{"compound": "CaLi2SiSTe3", "space_group": "Cm", "method": "PBEsol", "remark": "doubtful", "orientationally averaged electronic relative permittivity εr,∞": 7.599, "directionally averaged long-wavelength refractive index": 2.757}
{"compound": "Ca2NH", "space_group": "R-3m, #166", "method": "r2SCAN", "volume [Å³/atom]": 16.0, "lab value": "Ca2NH (Fd-3m): volume = 16.28 Å³/atom (293 K, diffraction)"}
{"compound": "CdZn2SSe2", "space_group": "Imm2", "method": "r2SCAN", "mass per unit volume [g/cm^3]": 5.091, "average nearest-neighbor distance [angstrom]": 2.441, "cell length a [angstrom]": 4.022, "length of lattice vector b [angstrom]": 4.051, "lattice parameter c [angstrom]": 17.34, "average distance from the Cd site to its 4 nearest neighbors [angstrom]": 2.586}
{"compound": "BaSrMg", "space_group": "Imma", "method": "PET-MAD-S 1.6 (machine-learned potential)", "bulk elastic modulus [GPa]": 12}